orthorhombic ZnPb2S2Se (Cmc21) by evGW0@PBEsol → computed direct gap E_g,dir 2.067 eV
Mg2SnCdSe4 (C2/m) by r²SCANh → computed direct gap E_g,dir 2.299 eV
orthorhombic Cd3GeS3Te (Amm2), -1.5% biaxial strain in the (001) plane by DFT (PBEsol) → computed direct gap E_g,dir 1.383 eV
MgGaSiN3 (Cc) by DD-r²SCANH → computed direct gap E_g,dir 5.816 eV, median optical transition energy 10.98 eV
rhombohedral PtTi3S8 (R-3m), at 4.5 GPa by HSE06+D3(BJ) → computed direct gap E_g,dir 0.505 eV
Rb2GeSe2O8 (R-3m) by evGW0@r²SCAN → computed direct gap E_g,dir 5.783 eV
trigonal RhLiCs2F6 (P-3m1), +2% uniaxial strain along [11-20] by r2SCAN meta-GGA → computed direct gap E_g,dir 2.814 eV
tetragonal MgCa2Si2Se7 (P-421m) by DD-PBE0 → computed direct gap E_g,dir 3.516 eV, median optical transition energy 6.975 eV
orthorhombic germanium monoselenide, -3% biaxial strain in the (001) plane by HSE06 hybrid DFT → computed direct gap E_g,dir 1.437 eV; vs measured: unstrained GeSe (orthorhombic layered, Pnma): smallest direct gap = 1.21 eV (300 K, photoreflectance)
monoclinic Zn2Hg4SeTe5 (Cm) by M06-SX → computed direct gap E_g,dir 0.485 eV
tetragonal ordered FrNa0.5Li0.5Te (P-4m2) by HSE06 hybrid DFT → computed direct gap E_g,dir 2.599 eV, hole eff. mass (directional harmonic avg.) 0.786 m_e
trigonal Mg2GeS4 (P-3m1) by GLLB-SC → computed direct gap E_g,dir 3.442 eV
triclinic C20H10N2 (P-1), at 4 GPa by GW (G0W0 from HSE06) → computed direct gap E_g,dir 2.057 eV
rhombohedral TiSeHBr (R3m) by HSE06+D3(BJ) → computed direct gap E_g,dir 2.164 eV
tetragonal tantalum dioxide (I41/a) by r2SCAN meta-GGA → computed direct gap E_g,dir 0.862 eV; vs measured: TaO2 (P42/mnm): band gap = 0.3 eV (film, spectroscopic ellipsometry)
rhombohedral Al3In4P5As2 (R3m), +1% uniaxial strain along [11-20] by DFT (PBEsol) → computed direct gap E_g,dir 0.790 eV